Simulation summary

DFT-PBEsol predicts that SrSe [Fm-3m] (on the lattice of SrTe) has a G_VRH of 17.52 GPa, a Young's modulus E in the Hill approximation of 39.48 GPa, a single-crystal elastic constant C11 of 36.13 GPa, a single-crystal elastic constant C12 of 8.36 GPa and a single-crystal elastic constant C44 of 20.47 GPa.
DFT-HSE06 gives hexagonal SnWS4 [P-6m2] (remark: doubtful: the step to a band edge, which was taken from another method's bands, may not hold here) a computed minimum direct band gap of 1.717 eV.
HSE06@PBE predicts that a 2D sheet of ZrCl2 has an E_vac − E_CBM of 3.55 eV.
DFT (LDA) predicts that monoclinic ordered WSi0.5Ge0.5O4 [Pm] (remark: doubtful: it includes the strain energy of another functional's geometry) has an E_f of -2.41 eV atom⁻¹.
DFT-PBE predicts that wurtzite BP [P63mc] (remark: without LO-TO splitting) has a top zone-centre optical mode of 797 1/cm. In the lab, BP (zinc blende, F-43m) shows a highest zone-centre phonon of 794 cm⁻¹ (300 K, Raman scattering).
PET-OMAD-S (machine-learned potential) gives calcite-type GaBO3 [R-3c] a volume of 8.6 Å³/atom. When GaBO3 (R-3c) is measured, the volume is 8.53 Å³/atom (100 K, diffraction).
DFT-PBEsol gives tetragonal Ni3Pt4Mn [P4mm] a computed VBM–CBM gap of 0.00 eV.
EAM (force field) predicts that TaW [Cmmm] (-1.2% biaxial strain in the (001) plane) has a lowest zone-center optical phonon frequency (negative if imaginary) of 100.1 1/cm.
DFT-PBEsol gives a 2D sheet of VBiBr6 (uniaxial Δa/a_0 = +1%, with a the shortest lattice vector) an ionization potential of 5.52 eV.
DFT (LDA) predicts that Mg2CdZnS4 [I-42m] (-2.4% biaxial strain in the (001) plane) has a volume of 21.5 Å³/atom.
optB88-vdW predicts that h-BN [P63/mmc] ((0001)-plane biaxial strain: +2%) has a m_e* of 0.52 mₑ.
DFT-r2SCAN gives tetragonal ZrHf2Sr3O9 [P4/mmm] ((001)-plane biaxial strain: -1.5%) a computed minimum direct band gap of 4.424 eV.